First-principles data

At the r²SCAN level, Sn3Ir2NiY3 (space group P-62m) (NM calculation) shows a volume of 20.5 Å^3/atom.

According to r²SCAN, NaSr2GdTe4 (space group I4/mmm) has a volume of 35.1 Å^3/atom.

At the GGA-PBE level, Al4SiC4 (space group P63mc) shows a volume of 11.4 Å^3/atom. When Al4SiC4 (P63mc) is measured, the volume is 11.20 Å³/atom (298 K, diffraction).

At the r²SCAN level, BiAgSr (space group P63mc) shows a volume of 30.2 Å^3/atom. In the lab, BiAgSr (P63/mmc) shows a volume of 29.10 Å³/atom (diffraction).

According to r²SCAN, Ta2Li2CN2 (space group R-3m) has a volume of 9.8 Å^3/atom.

At the r²SCAN level, NbInO3 (space group R3) shows a volume of 15.0 Å^3/atom.

At the r²SCAN level, VLiO2 (space group C2/m) shows a volume of 8.8 Å^3/atom.

At the vdW-DF3-opt2 level, Sr4ScSbS4 (space group I4/m) shows a volume of 26.7 Å^3/atom.

At the r2SCAN+rVV10 level, Li3SbS4 (space group Pmn21) shows a volume of 21.6 Å^3/atom.

According to r²SCAN, Sn2Pt3Pd3Si (space group P-62m) has a volume of 16.3 Å^3/atom.

At the GGA-PBE level, GaRh5Sc2B2 (space group P4/mbm) shows a volume of 13.4 Å^3/atom. Experiment gives GaRh5Sc2B2 (P4/mbm) a volume of 13.06 Å³/atom (diffraction).

At the r²SCAN level, AgYbSb (space group Pnma) shows a volume of 24.3 Å^3/atom. As measured, it has a volume of 24.57 Å³/atom (diffraction).

According to r2SCANh, chalcopyrite SnMgP2 has a volume of 24.9 Å^3/atom.

According to r²SCAN, Mo2Nb2InO6 (space group P4/mbm) has a volume of 12.9 Å^3/atom.

At the r²SCAN level, rutile MgF2 (space group P42/mnm) shows a volume of 10.8 Å^3/atom. When it is measured, the volume is 10.88 Å³/atom (diffraction).

According to GGA-PBEsol, Ca2Si (space group Fm-3m) has a volume of 29.7 Å^3/atom.

At the r2SCANh level, ZnRb2SiO4 (space group I-4) shows a volume of 15.4 Å^3/atom.

At the GGA-PBE level, ScGdSi (space group I4/mmm) shows a volume of 23.2 Å^3/atom.

According to r²SCAN, Ir2Lu3 (space group R-3) has a volume of 21.8 Å^3/atom.

At the GGA-PBE level, TlBiS2 (space group Fd-3m) shows a volume of 27.6 Å^3/atom. In experiments on TlBiS2 (R-3m), the volume is 26.59 Å³/atom (295 K, diffraction).

At the r²SCAN level, Ga2Co6Se7S2 (space group F222) shows a volume of 21.4 Å^3/atom.

At the r2SCANh level, Ta3N5 (space group Cmcm) shows a volume of 12.7 Å^3/atom. In experiments on it, the volume is 12.82 Å³/atom (diffraction).

According to r2SCAN+rVV10, Co3Ni11Na3O28 (space group P1) has a volume of 11.5 Å^3/atom.

At the GGA-PBE level, Ta2Si (space group I4/mcm) shows a volume of 16.2 Å^3/atom.